Er2Ni12As7 (P-6): calculated and measured properties

Lattice constant c: calculated: PBE 3.82 Å | expt.: 3.798 Å (diffraction)
Lattice constant a: calculated: PBE 9.335 Å | expt.: 9.351 Å (diffraction)
Volume: calculated: r2SCAN 13.42 Å³/atom; PBE 13.73 Å³/atom | expt.: 13.69 Å³/atom (diffraction)